Relaxed structures from a DFT study of Sn on Nb's site in LiNbO3 (R3c)

They can include metastable forms and reference structures, such as a clean host or a free molecule. Learned potentials proposed many of the starting structures, and made any amorphous part.

A periodic cell (Li16Nb15O48Sn, charge +3), relaxed in r2SCAN with forces of up to 0.44 eV/Å left:
80
Lattice="-5.1376 -8.8986 0 -10.2753 0 0 -5.1376 -2.9662 -9.2559" pbc="T T T"
Li -12.837 -7.37 -9.204
Li -7.706 -7.29 -9.199
Nb -17.812 -10.147 -8.902
Nb -12.933 -10.353 -8.531
Nb -15.424 -5.966 -8.533
Nb -10.303 -5.966 -8.549
O -14.606 -10.586 -7.665
O -17.301 -8.826 -7.658
O -11.989 -6.187 -7.69
O -6.836 -6.112 -7.682
O -9.783 -4.324 -7.654
O -6.892 -2.967 -7.736
O -12.169 -8.909 -7.582
O -14.435 -7.308 -7.633
O -9.291 -7.265 -7.631
O -14.764 -4.389 -7.599
O -9.145 -10.613 -7.381
O -12.23 -2.794 -7.379
Li -7.89 -4.569 -7.056
Li -12.895 -4.633 -7.016
Li -15.429 -8.899 -6.884
Li -10.276 -8.824 -6.781
O -13.251 -2.288 -6.457
Sn -5.437 -3.039 -6.419
Nb -12.849 -7.416 -6.211
Nb -7.685 -7.401 -6.197
Nb -10.23 -2.97 -6.139
O -13.49 -5.77 -5.37
O -8.398 -5.84 -5.366
O -16.06 -10.304 -5.33
O -10.932 -10.344 -5.327
O -13.833 -8.754 -5.308
O -8.695 -8.727 -5.309
O -16.297 -7.584 -5.322
O -11.189 -7.602 -5.325
O -11.331 -4.277 -5.286
O -8.565 -3.129 -5.307
O -6.1 -4.442 -5.221
Li -10.209 -5.997 -4.698
Li -12.805 -10.343 -4.562
Li -15.334 -5.956 -4.645
Li -7.602 -10.205 -4.537
Nb -10.285 -8.97 -3.918
Nb -15.393 -8.892 -3.898
Nb -7.609 -4.45 -3.948
Nb -12.777 -4.61 -3.799
O -4.242 -4.619 -3.066
O -12.217 -2.931 -3.107
O -11.961 -9.132 -3.029
O -6.8 -9.099 -3.038
O -9.626 -7.389 -3.013
O -14.729 -7.328 -3.011
O -9.409 -4.641 -3.049
O -7.06 -2.946 -2.971
O -4.126 -1.403 -3.043
O -9.283 -1.34 -2.989
O -11.891 -5.939 -2.892
O -6.774 -5.871 -2.944
Li -12.884 -7.552 -2.488
Li -7.761 -7.53 -2.348
Li -5.131 -2.978 -2.313
Li -10.293 -2.922 -2.326
Nb -10.117 -5.85 -1.694
Nb -5.258 -5.945 -1.641
Nb -7.714 -1.485 -1.566
Nb -2.574 -1.51 -1.618
O -8.332 -8.82 -0.771
O -11.163 -1.754 -0.77
O -13.515 -8.793 -0.685
O -11.132 -7.369 -0.657
O -8.529 -6.105 -0.704
O -13.731 -6.032 -0.697
O -10.949 -4.467 -0.687
O -5.82 -4.383 -0.727
O -8.705 -2.834 -0.67
O -3.585 -2.813 -0.677
O -6.046 -1.649 -0.698
O -6.04 -7.286 -0.593
Li -10.292 -0.103 -0.237
Li -4.988 -0.108 -0.095

A periodic cell (Li38Nb37O114Sn, charge +3), relaxed in r2SCAN with forces of up to 0.14 eV/Å left:
190
Lattice="7.7065 10.3818 4.6279 12.8441 -1.4831 -4.6279 -5.1376 11.8649 -4.6279" pbc="T T T"
O 5.979 10.422 -7.805
O 8.357 8.969 -7.612
O 8.829 11.636 -7.409
Li 10.22 8.726 -7.034
Li 5.023 8.8 -6.979
Li 7.706 13.415 -6.8
O 9.847 11.061 -6.508
Sn 7.379 10.314 -6.43
Nb 10.299 5.947 -6.257
Nb 2.599 10.363 -6.243
Nb 10.298 14.834 -6.24
O 12.151 3.035 -5.373
O 9.283 4.584 -5.361
O 6.815 5.741 -5.35
O 9.604 7.572 -5.408
O 11.761 9.071 -5.354
O 4.27 10.198 -5.376
O 1.929 11.927 -5.377
O 7.038 11.924 -5.361
O 12.192 11.932 -5.365
O 6.813 14.627 -5.358
O 11.974 14.642 -5.364
O 9.609 16.378 -5.365
O 11.923 5.786 -5.329
O 4.419 7.436 -5.345
O 6.678 8.891 -5.301
O 1.571 9.044 -5.329
O -0.911 10.234 -5.348
O 4.137 13.466 -5.329
O 9.299 13.516 -5.333
O 11.866 17.901 -5.337
Li 0.157 11.778 -4.74
Li 10.286 2.992 -4.614
Li 2.567 7.411 -4.611
Li 7.715 7.421 -4.637
Li 12.905 7.405 -4.629
Li 5.151 11.865 -4.604
Li 10.381 12.041 -4.558
Li 7.711 16.268 -4.602
Li 12.844 16.301 -4.606
Nb 10.197 0.069 -3.984
Nb 7.781 4.457 -3.962
Nb -0.012 8.858 -3.962
Nb 12.857 4.443 -3.905
Nb 5.175 8.878 -3.92
Nb 2.56 13.324 -3.912
Nb 7.684 13.288 -3.929
Nb 12.867 13.361 -3.919
Nb 10.278 17.75 -3.903
Nb 15.372 17.78 -3.913
Nb 10.363 8.73 -3.848
O 8.567 -0.167 -3.068
O 5.816 1.539 -3.074
O 8.704 3.073 -3.052
O 13.849 3.074 -3.051
O 6.042 4.298 -3.054
O -1.705 8.676 -3.076
O 3.441 8.689 -3.063
O 8.615 8.716 -3.095
O 13.711 8.679 -3.059
O 10.909 10.41 -3.144
O 0.531 10.484 -3.055
O 8.721 11.939 -3.086
O 0.823 13.12 -3.075
O 11.184 13.148 -3.065
O -1.868 14.882 -3.075
O 10.975 1.502 -3.031
O 3.557 3.065 -3.034
O 11.171 4.24 -3.043
O 3.237 5.967 -3.027
O 8.415 5.98 -3.05
O 13.538 5.973 -3.017
O 11.269 7.411 -2.973
O 0.977 7.55 -3.039
O 6.126 7.516 -3.005
O 5.794 10.426 -3.022
O 16.078 10.42 -3.047
O 3.522 11.973 -3.015
O 13.847 11.972 -3.037
O 6.014 13.141 -3.039
O 16.299 13.17 -3.049
O 3.232 14.869 -3.037
O 8.36 14.856 -3.032
O 13.542 14.886 -3.036
O 0.998 16.418 -3.036
O 6.119 16.424 -3.024
O 11.273 16.399 -3.03
O 16.386 16.448 -3.03
O 3.463 17.61 -3.032
O 8.604 17.597 -3.036
O 13.712 17.607 -3.039
O 10.937 19.326 -3.039
O -1.979 12.044 -2.796
Li 7.701 1.458 -2.294
Li 0.029 5.937 -2.298
Li 15.43 5.897 -2.299
Li 5.127 5.98 -2.309
Li 2.564 10.339 -2.329
Li 7.71 10.357 -2.341
Li 12.823 10.354 -2.333
Li 0.005 14.81 -2.3
Li 5.135 14.805 -2.328
Li 10.261 14.788 -2.314
Li 15.405 14.835 -2.307
Li 7.707 19.261 -2.319
Li 10.275 5.852 -2.223
Nb 5.243 3.078 -1.728
Nb 10.272 2.952 -1.589
Nb 2.592 7.439 -1.622
Nb 7.715 7.403 -1.607
Nb 17.968 7.399 -1.598
Nb 5.132 11.848 -1.59
Nb 10.269 11.828 -1.627
Nb 15.37 11.846 -1.623
Nb 0.058 11.868 -1.575
Nb 2.546 16.311 -1.623
Nb 7.712 16.273 -1.617
Nb 12.832 16.288 -1.572
Nb 5.132 20.766 -1.609
Nb 12.904 7.378 -1.548
O 1.887 8.986 -0.755
O 17.287 8.966 -0.781
O 11.956 11.632 -0.781
O 17.11 11.694 -0.77
O 1.886 0.103 -0.715
O 4.254 1.536 -0.74
O 6.814 2.783 -0.739
O 1.661 2.874 -0.734
O 4.452 4.478 -0.738
O 9.605 4.499 -0.723
O 6.728 6.037 -0.727
O 11.885 6.035 -0.68
O 1.538 6.097 -0.742
O 4.248 7.216 -0.728
O 9.393 7.221 -0.728
O 14.571 7.235 -0.708
O 7.034 8.946 -0.739
O 12.169 8.929 -0.737
O 4.134 10.496 -0.704
O 9.286 10.48 -0.733
O 14.436 10.477 -0.725
O 19.617 10.501 -0.696
O 1.672 11.689 -0.694
O 6.813 11.681 -0.73
O 4.453 13.403 -0.722
O 9.606 13.366 -0.739
O 14.738 13.388 -0.725
O 1.596 14.937 -0.726
O 6.712 14.944 -0.706
O 11.856 14.912 -0.713
O 4.249 16.142 -0.725
O 9.383 16.11 -0.724
O 1.891 17.845 -0.71
O 7.032 17.859 -0.744
O 4.14 19.443 -0.692
O 1.677 20.555 -0.746
Li 12.843 13.296 -0.068
Li 7.728 4.443 0.025
Li 2.562 4.605 0
Li 5.145 8.885 -0.003
Li 10.279 8.885 0.011
Li 15.427 8.871 0.026
Li 2.589 13.337 0.026
Li 7.718 13.331 -0.047
Li 5.134 17.82 -0.017
Nb 2.709 1.72 0.299
Nb 5.158 5.932 0.708
Nb 10.282 5.927 0.727
Nb 2.577 10.335 0.736
Nb 7.688 10.365 0.695
Nb 12.85 10.355 0.7
Nb 10.278 14.818 0.706
Nb 5.082 14.883 0.662
O 3.468 5.741 1.56
O 5.826 7.46 1.584
O 10.944 7.476 1.615
O 3.554 8.969 1.591
O 8.693 9.031 1.603
O 13.826 9.008 1.596
O 6.021 10.183 1.575
O 11.164 10.193 1.564
O 8.366 11.921 1.575
O 6.089 13.454 1.588
O 8.593 14.633 1.573
O 5.81 16.367 1.615
Li 10.243 11.832 1.985
Li 7.705 7.421 2.325
Li 5.074 11.811 2.266
Nb 7.547 13.376 2.912
Li 7.689 10.316 4.394

A periodic cell (Li16Nb15O48Sn, charge +1), relaxed in r2SCAN with forces of up to 0.19 eV/Å left:
80
Lattice="-5.1376 -8.8986 0 -10.2753 0 0 -5.1376 -2.9662 -9.2559" pbc="T T T"
Li -5.212 -2.96 -9.221
Nb -15.415 -5.938 -8.56
Nb -10.293 -5.896 -8.577
Nb -18.033 -10.369 -8.498
Nb -12.868 -10.367 -8.541
O -14.54 -10.548 -7.665
O -12.145 -8.846 -7.677
O -14.402 -7.304 -7.695
O -9.271 -7.262 -7.694
O -11.936 -6.124 -7.652
O -6.797 -6.14 -7.665
O -14.67 -4.411 -7.697
O -9.607 -4.366 -7.711
O -11.879 -2.842 -7.686
O -17.295 -8.842 -7.625
O -6.712 -2.818 -7.612
O -9.411 -10.514 -7.521
Li -10.283 -8.782 -7.064
Li -7.709 -4.456 -7.039
Li -15.396 -8.905 -6.937
Li -12.82 -4.46 -6.904
Nb -7.736 -7.49 -6.262
Nb -12.872 -7.422 -6.255
Sn -5.143 -3.098 -6.291
Nb -10.311 -2.962 -6.247
O -13.917 -8.768 -5.398
O -8.782 -8.822 -5.375
O -11.196 -7.793 -5.365
O -6.18 -4.564 -5.443
O -11.265 -4.353 -5.386
O -8.629 -3.176 -5.395
O -16.115 -10.337 -5.335
O -16.372 -7.604 -5.31
O -13.493 -5.91 -5.332
O -8.486 -5.928 -5.34
O -13.688 -3.161 -5.306
Li -13.137 -10.38 -4.685
O -6.144 -1.907 -4.711
Li -15.376 -5.955 -4.615
Li -10.377 -5.947 -4.622
Li -2.605 -1.511 -4.622
Nb -7.693 -4.588 -4.129
Nb -15.439 -8.874 -3.915
Nb -12.845 -4.373 -3.939
Nb -10.268 -8.848 -3.835
O -6.649 -2.72 -3.565
O -11.765 -5.777 -3.083
O -9.213 -1.356 -3.089
O -6.809 -9.058 -3.013
O -14.736 -7.354 -3.032
O -9.55 -7.347 -3.009
O -6.707 -5.763 -3.011
O -4.201 -4.657 -3.009
O -9.264 -4.575 -3.012
O -12.12 -2.891 -3.01
O -4.11 -1.328 -3.017
O -11.939 -8.953 -2.928
Li -12.826 -7.271 -2.319
Li -10.21 -2.962 -2.339
Li -5.025 -2.956 -2.306
Li -7.687 -7.385 -2.23
Nb -10.289 -5.883 -1.612
Nb -5.154 -5.919 -1.593
Nb -2.548 -1.472 -1.591
Nb -7.748 -1.351 -1.596
O -5.84 -4.362 -0.754
O -8.656 -2.82 -0.8
O -6.053 -1.668 -0.779
O -13.601 -8.824 -0.651
O -8.383 -8.839 -0.699
O -6.136 -7.292 -0.721
O -11.299 -7.226 -0.698
O -13.762 -6.119 -0.675
O -8.607 -6.119 -0.716
O -10.96 -4.348 -0.736
O -3.563 -2.839 -0.743
O -11.15 -1.637 -0.701
Li -10.288 -8.854 -0.01
Li -7.718 -4.44 -0.04
Li -2.586 -4.422 -0.02

A periodic cell (Li16Nb15O48Sn, charge +2, atomic moments summing to 0.9 μB), relaxed in r2SCAN with forces of up to 0.76 eV/Å left:
80
Lattice="-5.1376 -8.8986 0 -10.2753 0 0 -5.1376 -2.9662 -9.2559" pbc="T T T"
Nb -15.418 -5.957 -8.566
Nb -10.286 -5.902 -8.569
Nb -18.04 -10.361 -8.5
Nb -12.872 -10.359 -8.541
O -14.541 -10.55 -7.657
O -12.147 -8.856 -7.659
O -14.4 -7.307 -7.692
O -9.259 -7.267 -7.697
O -14.632 -4.424 -7.728
O -9.621 -4.363 -7.7
O -11.889 -2.832 -7.678
O -17.28 -8.838 -7.629
O -11.929 -6.136 -7.642
O -6.79 -6.129 -7.648
O -6.717 -2.831 -7.625
O -9.414 -10.506 -7.522
Li -10.284 -8.78 -7.052
Li -7.734 -4.455 -7.082
Li -15.384 -8.9 -6.935
Li -12.797 -4.485 -6.927
Sn -5.131 -3.139 -6.374
Nb -7.718 -7.522 -6.276
Nb -12.873 -7.415 -6.251
Nb -10.316 -2.946 -6.25
O -6.18 -4.57 -5.455
O -13.916 -8.765 -5.394
O -8.778 -8.824 -5.368
O -8.524 -5.957 -5.358
O -11.301 -4.327 -5.385
O -8.624 -3.177 -5.383
O -16.113 -10.33 -5.326
O -11.199 -7.8 -5.349
O -16.371 -7.602 -5.3
O -13.494 -5.901 -5.329
O -13.732 -3.137 -5.291
Li -13.147 -10.369 -4.716
O -6.092 -1.956 -4.691
Li -15.373 -5.957 -4.613
Li -10.415 -5.958 -4.648
Li -2.606 -1.496 -4.603
Nb -7.761 -4.658 -4.164
Nb -15.426 -8.87 -3.909
Nb -12.837 -4.389 -3.913
Nb -10.241 -8.814 -3.814
O -6.587 -2.752 -3.636
O -11.778 -5.784 -3.072
O -9.177 -1.361 -3.089
O -6.794 -9.062 -3.007
O -14.737 -7.343 -3.03
O -9.535 -7.319 -3.001
O -6.713 -5.744 -3.018
O -9.284 -4.572 -3.017
O -4.219 -4.627 -3.013
O -12.127 -2.891 -3.009
O -4.109 -1.317 -3.011
O -11.925 -8.993 -2.933
Li -12.83 -7.292 -2.325
Li -10.209 -2.95 -2.34
Li -7.678 -7.383 -2.229
Li -4.997 -2.93 -2.244
Nb -10.289 -5.889 -1.591
Nb -5.156 -5.909 -1.591
Nb -2.543 -1.462 -1.583
Nb -7.764 -1.331 -1.553
O -8.657 -2.823 -0.799
O -6.058 -1.67 -0.775
O -8.381 -8.832 -0.697
O -6.143 -7.277 -0.721
O -11.298 -7.233 -0.697
O -13.762 -6.111 -0.677
O -8.609 -6.107 -0.704
O -5.838 -4.355 -0.747
O -10.969 -4.347 -0.73
O -3.56 -2.827 -0.732
O -11.145 -1.642 -0.702
O -13.621 -8.797 -0.647
Li -10.288 -8.863 -0.009
Li -5.227 -8.887 -0.003
Li -7.712 -4.432 -0.038
Li -2.595 -4.416 -0.025

A periodic cell (Li38Nb37O114Sn, charge +2, atomic moments summing to 0.8 μB), relaxed in r2SCAN with forces of up to 0.19 eV/Å left:
190
Lattice="7.7065 10.3818 4.6279 12.8441 -1.4831 -4.6279 -5.1376 11.8649 -4.6279" pbc="T T T"
O 8.493 8.877 -7.772
O 6.119 10.492 -7.613
O 8.556 11.692 -7.552
Li 5.126 8.856 -7.095
Li 7.736 13.448 -7.057
Li 10.338 8.87 -6.937
Sn 7.741 10.149 -6.408
Nb 10.275 5.949 -6.209
Nb 2.536 10.361 -6.249
Nb 10.243 14.811 -6.225
O 6.65 8.774 -5.462
O 6.796 5.726 -5.364
O 4.331 7.342 -5.404
O 1.553 9.006 -5.362
O 11.867 9.027 -5.361
O -0.903 10.214 -5.35
O 4.231 10.155 -5.363
O 12.146 11.918 -5.364
O 9.188 13.422 -5.363
O 4.102 13.482 -5.392
O 11.923 14.628 -5.36
O 11.825 17.907 -5.379
O 12.161 3.025 -5.349
O 9.289 4.581 -5.343
O 11.956 5.773 -5.341
O 9.589 7.477 -5.347
O 9.39 10.198 -5.304
O 1.9 11.898 -5.333
O 6.798 14.486 -5.349
O 9.547 16.333 -5.338
Li 4.781 11.873 -4.709
Li 12.808 16.305 -4.697
Li 10.283 2.978 -4.628
Li 2.471 7.377 -4.612
Li 7.736 7.368 -4.612
Li 12.855 7.43 -4.607
O 6.776 11.327 -4.607
Li 10.209 11.841 -4.645
Li -0.018 11.873 -4.624
Li 7.671 16.362 -4.628
Nb 5.091 8.604 -4.224
Nb 12.805 13.258 -3.972
Nb 15.405 17.713 -3.966
Nb 10.266 -0.006 -3.915
Nb 7.699 4.442 -3.909
Nb 12.866 4.481 -3.94
Nb -0.004 8.921 -3.91
Nb 10.247 8.957 -3.925
Nb -2.62 13.323 -3.879
Nb 2.542 13.379 -3.934
Nb 10.256 17.786 -3.926
Nb 7.757 13.454 -3.822
O 6.23 10.62 -3.604
O 13.866 3.104 -3.07
O 13.544 6.007 -3.052
O 1.015 7.565 -3.058
O 11.285 7.57 -3.056
O 3.542 8.735 -3.058
O 3.658 11.982 -3.103
O 13.554 14.852 -3.081
O 11.265 16.41 -3.073
O 16.424 16.397 -3.056
O 6.173 16.451 -3.063
O 3.474 17.599 -3.051
O 13.737 17.584 -3.074
O 10.952 19.322 -3.051
O 8.602 -0.183 -3.027
O 5.824 1.536 -3.013
O 10.98 1.509 -3.027
O 3.564 3.086 -3.015
O 8.719 3.08 -3.046
O 6.036 4.263 -3.025
O 11.204 4.255 -3.02
O 3.268 5.993 -3.049
O 8.378 5.997 -3.045
O 6.128 7.55 -3.041
O -1.665 8.729 -3.025
O 8.599 8.737 -3.012
O 13.775 8.733 -3.049
O 0.702 10.467 -3.043
O 10.973 10.469 -3.024
O 16.112 10.453 -3.048
O -1.584 11.983 -3.038
O 8.722 12.034 -3.004
O 13.846 11.983 -3.045
O 0.898 13.179 -3.04
O 11.175 13.192 -3.027
O 16.327 13.188 -3.012
O 6.053 13.252 -2.972
O -1.917 14.861 -3.021
O 3.278 14.874 -3.031
O 8.452 14.932 -2.985
O 1.003 16.422 -3.048
O 8.596 17.63 -3.013
Li 2.656 10.374 -2.356
Li 7.703 1.486 -2.309
Li 5.14 5.914 -2.264
Li 15.411 5.944 -2.31
Li 0.042 5.96 -2.281
Li 10.292 5.961 -2.331
Li 12.858 10.371 -2.293
Li -0.023 14.842 -2.33
Li 15.46 14.795 -2.295
Li 5.16 14.929 -2.308
Li 7.693 19.298 -2.314
Li 7.867 10.407 -2.174
Li 10.29 14.852 -2.243
Nb 12.891 16.133 -1.728
Nb -0.014 2.964 -1.594
Nb 5.109 2.951 -1.585
Nb 10.265 2.973 -1.625
Nb 7.696 7.418 -1.602
Nb 12.824 7.434 -1.625
Nb 17.972 7.401 -1.616
Nb 2.611 7.453 -1.63
Nb 0.026 11.836 -1.614
Nb 10.306 11.883 -1.581
Nb 15.428 11.853 -1.59
Nb 5.097 12.017 -1.579
Nb 2.577 16.281 -1.615
Nb 7.687 16.366 -1.565
Nb 5.127 20.765 -1.606
O 1.582 6.093 -0.75
O 1.915 8.994 -0.76
O 7.016 8.984 -0.756
O 4.187 10.53 -0.808
O 6.803 11.671 -0.796
O 1.878 17.833 -0.751
O 4.143 19.378 -0.772
O 1.872 0.061 -0.721
O 4.131 1.611 -0.687
O 1.652 2.766 -0.699
O 6.813 2.78 -0.704
O 4.451 4.504 -0.715
O 9.614 4.491 -0.718
O 6.709 6.057 -0.723
O 11.842 6.063 -0.747
O 4.251 7.228 -0.716
O 9.374 7.234 -0.724
O 14.503 7.215 -0.734
O 17.305 8.938 -0.708
O 12.168 8.978 -0.729
O 9.293 10.52 -0.727
O 14.43 10.505 -0.715
O 19.555 10.485 -0.727
O 1.693 11.722 -0.729
O 11.978 11.71 -0.705
O 17.102 11.683 -0.708
O 4.394 13.434 -0.66
O 9.601 13.419 -0.705
O 14.74 13.4 -0.719
O 1.578 14.938 -0.738
O 11.851 14.915 -0.741
O 6.698 14.969 -0.727
O 4.252 16.133 -0.72
O 9.361 16.131 -0.698
O 6.991 17.883 -0.698
O 1.665 20.559 -0.741
Li 2.551 4.453 0.005
Li 7.702 4.472 0.006
Li 5.14 8.914 -0.033
Li 10.269 8.911 0.005
Li 15.402 8.87 -0.011
Li 7.702 13.348 0.011
Li 5.131 17.821 0.019
Li 12.865 13.336 0.052
Li 2.546 13.367 0.079
Nb 5.13 5.926 0.726
Nb 10.28 5.954 0.702
Nb 2.589 10.392 0.686
Nb 7.686 10.393 0.706
Nb 12.837 10.388 0.719
Nb 10.267 14.828 0.733
Nb 5.158 14.888 0.757
O 3.467 5.735 1.625
O 5.828 7.465 1.584
O 10.961 7.489 1.579
O 3.582 9.026 1.552
O 8.69 9.038 1.576
O 13.838 9.015 1.585
O 6.022 10.213 1.585
O 11.165 10.212 1.595
O 8.371 11.94 1.568
O 6.131 13.481 1.583
O 8.609 14.662 1.616
O 5.87 16.396 1.613
Li 7.713 7.413 2.292
Li 5.144 11.866 2.322
Li 10.254 11.864 2.339
Li 7.681 10.34 4.513

A periodic cell (Li38Nb37O114Sn, charge +1), relaxed in r2SCAN with forces of up to 0.10 eV/Å left:
190
Lattice="7.7065 10.3818 4.6279 12.8441 -1.4831 -4.6279 -5.1376 11.8649 -4.6279" pbc="T T T"
O 8.435 8.924 -7.707
O 6.118 10.51 -7.614
O 8.55 11.713 -7.532
Li 7.713 13.459 -7.058
Li 5.118 8.872 -7.028
Li 10.296 8.898 -6.9
Sn 7.707 10.243 -6.296
Nb 2.521 10.371 -6.253
Nb 10.27 5.944 -6.211
Nb 10.242 14.805 -6.223
O 6.66 8.775 -5.455
O 12.162 3.024 -5.351
O 6.797 5.733 -5.358
O 4.389 7.42 -5.367
O 1.542 9.01 -5.366
O 4.207 10.166 -5.403
O 9.193 13.424 -5.365
O 4.103 13.472 -5.388
O 6.797 14.489 -5.37
O 11.92 14.635 -5.35
O 11.83 17.916 -5.375
O 9.285 4.572 -5.342
O 11.959 5.761 -5.349
O 9.594 7.466 -5.336
O 11.886 9.014 -5.348
O -0.913 10.219 -5.346
O 9.44 10.18 -5.314
O 1.878 11.912 -5.345
O 12.157 11.919 -5.348
O 9.554 16.335 -5.341
O 6.711 11.432 -4.73
Li 4.848 11.847 -4.696
Li 12.82 16.312 -4.651
Li 10.282 2.967 -4.618
Li 2.52 7.412 -4.614
Li 7.735 7.381 -4.615
Li 12.857 7.425 -4.608
Li 10.238 11.839 -4.625
Li -0.022 11.878 -4.607
Li 7.671 16.307 -4.625
Nb 5.153 8.742 -4.143
Nb 10.255 -0.013 -3.914
Nb 7.694 4.443 -3.911
Nb 12.858 4.48 -3.937
Nb -0.01 8.92 -3.903
Nb 10.256 8.959 -3.926
Nb -2.627 13.326 -3.865
Nb 12.821 13.304 -3.936
Nb 2.54 13.375 -3.927
Nb 10.247 17.797 -3.932
Nb 15.406 17.765 -3.928
Nb 7.724 13.397 -3.848
O 6.196 10.621 -3.583
O 13.859 3.104 -3.065
O 3.265 6.003 -3.054
O 1.01 7.564 -3.054
O 11.301 7.553 -3.054
O 3.545 8.748 -3.055
O 16.112 10.451 -3.051
O 3.623 11.989 -3.103
O 13.534 14.879 -3.055
O 6.153 16.441 -3.05
O 11.256 16.432 -3.055
O 13.72 17.598 -3.077
O 10.938 19.334 -3.063
O 8.583 -0.176 -3.045
O 5.815 1.536 -3.012
O 10.966 1.515 -3.038
O 3.557 3.091 -3.02
O 8.71 3.078 -3.044
O 6.031 4.266 -3.028
O 11.197 4.254 -3.019
O 8.373 5.989 -3.035
O 13.543 6.002 -3.049
O 6.128 7.577 -3.017
O -1.679 8.73 -3.026
O 8.617 8.71 -3.015
O 13.78 8.735 -3.04
O 0.693 10.463 -3.045
O 10.982 10.46 -3.008
O -1.586 11.992 -3.027
O 8.73 12.023 -3.009
O 13.841 11.984 -3.041
O 0.89 13.178 -3.036
O 11.171 13.19 -3.024
O 16.312 13.185 -3.025
O 6.038 13.282 -2.965
O -1.913 14.868 -3.019
O 3.26 14.882 -3.035
O 8.41 14.902 -3.008
O 0.995 16.429 -3.04
O 16.41 16.414 -3.044
O 3.469 17.608 -3.042
O 8.587 17.62 -3.023
Li 7.697 1.484 -2.299
Li 5.145 5.934 -2.278
Li 15.411 5.939 -2.308
Li 0.028 5.958 -2.288
Li 10.287 5.951 -2.324
Li 2.628 10.383 -2.347
Li 7.804 10.398 -2.3
Li 12.86 10.38 -2.289
Li -0.017 14.835 -2.302
Li 10.278 14.846 -2.271
Li 15.426 14.817 -2.294
Li 5.134 14.909 -2.283
Li 7.685 19.286 -2.3
Nb 12.862 16.223 -1.672
Nb -0.016 2.961 -1.596
Nb 5.103 2.956 -1.583
Nb 10.254 2.961 -1.623
Nb 2.607 7.45 -1.63
Nb 7.706 7.419 -1.592
Nb 12.81 7.427 -1.623
Nb 17.974 7.404 -1.615
Nb 0.018 11.849 -1.595
Nb 10.291 11.876 -1.581
Nb 15.421 11.854 -1.596
Nb 5.114 11.99 -1.616
Nb 2.564 16.307 -1.603
Nb 7.689 16.351 -1.572
Nb 5.119 20.776 -1.593
O 1.91 8.989 -0.753
O 7.014 8.982 -0.755
O 4.192 10.527 -0.814
O 6.803 11.678 -0.789
O 1.856 0.063 -0.697
O 4.117 1.617 -0.69
O 1.646 2.769 -0.688
O 6.804 2.787 -0.708
O 4.446 4.509 -0.712
O 9.616 4.487 -0.716
O 1.588 6.091 -0.742
O 6.716 6.057 -0.718
O 11.844 6.055 -0.731
O 4.257 7.235 -0.718
O 9.383 7.232 -0.714
O 14.502 7.214 -0.74
O 17.304 8.947 -0.716
O 12.16 8.972 -0.724
O 9.289 10.513 -0.726
O 14.423 10.505 -0.719
O 19.549 10.49 -0.723
O 1.703 11.718 -0.737
O 11.971 11.708 -0.702
O 17.096 11.683 -0.717
O 4.414 13.418 -0.688
O 9.597 13.42 -0.707
O 14.734 13.399 -0.721
O 1.572 14.95 -0.727
O 11.85 14.94 -0.735
O 6.702 14.965 -0.717
O 4.246 16.131 -0.723
O 9.367 16.142 -0.709
O 1.878 17.849 -0.736
O 6.992 17.877 -0.71
O 4.131 19.395 -0.746
O 1.664 20.576 -0.731
Li 2.555 4.457 0.015
Li 7.707 4.461 0.014
Li 5.142 8.916 -0.019
Li 10.27 8.907 0.015
Li 15.397 8.879 -0.01
Li 20.51 8.872 -0.016
Li 12.856 13.35 0.042
Li 7.701 13.353 0.01
Li 5.124 17.813 0.022
Li 2.549 13.366 0.054
Nb 5.128 5.93 0.723
Nb 10.281 5.946 0.717
Nb 2.588 10.392 0.686
Nb 7.69 10.395 0.697
Nb 12.828 10.392 0.717
Nb 10.264 14.837 0.727
Nb 5.15 14.874 0.747
O 3.466 5.738 1.622
O 5.828 7.472 1.588
O 10.951 7.485 1.594
O 3.582 9.028 1.555
O 8.688 9.04 1.582
O 13.818 9.01 1.578
O 6.025 10.214 1.579
O 11.157 10.215 1.603
O 8.374 11.94 1.571
O 6.123 13.473 1.585
O 8.603 14.663 1.61
O 5.852 16.391 1.603
Li 7.71 7.418 2.313
Li 5.139 11.865 2.328
Li 10.256 11.876 2.349
